Computed values

With r2SCAN, we obtain for a sheet of 2H-MoTe2 in P63/mmc (3 layers) an electron affinity of 3.93 eV. Experimentally, MoTe2 (P63/mmc) has an electron affinity of 4.14 eV (film, 5.6 nm, UPS valence edge combined with the Tauc gap).